Calculated properties

| crystal | space group | case | theory | remark | result | experimental value |
|---|---|---|---|---|---|---|
| CCl₃F₃Si | No. 12 | external pressure of 2 GPa | r2SCAN+D4 | - | CBM effective mass 1.67 m_0 | - |
| magnesium orthosilicate | No. 164 | - | HSE06+BSE | - | lowest direct exciton binding energy 0.887 eV; reflectance R at λ = 589 nm 6.463 %; index of refraction n for 589 nm light 1.682 | Mg2SiO4 (forsterite): refractive index = 1.65 (approximate mean index) |
| VMnPd₆ | No. 123 | - | LDA | - | N(E) within ~0.2 eV of EF 0.615 states/eV per atom; degree of spin polarisation around EF 32.38 %; maximum local spin moment 3.720 μ_B | - |
| Y2O2Te | I4/mmm | +2% biaxial strain in the (110) plane | DD-PBE0 | - | calculated Eg^dir 3.054 eV | - |
| PdPb | No. 63 | - | PET-MAD-S 1.6 (machine-learned potential) | - | Hill shear modulus 18.69 GPa; Hill-averaged Young's modulus 51.91 GPa; VRH Poisson's ratio 0.389; longitudinal acoustic velocity (polycrystalline average) 2.956 km/s; aggregate shear-wave velocity VS 1.261 km/s; θD^el 151.1 K | - |
| Hf2Zr2CrN5 | Immm | spins alternating (110) planes | PBEsol | - | net magnetization 0.0 μB per atom | - |
| AuCu3-type uranium trialuminide | - | under uniaxial strain of +2.25% in the [001] direction | r2SCAN | not the ground state | atomic volume 20 Å³/atom | unstrained UAl3 (Pm-3m): volume = 19.23 Å³/atom (diffraction) |
| FeCo₅Li₂ | No. 139 | - | PBEsol | - | atomic volume 11 Å³/atom | - |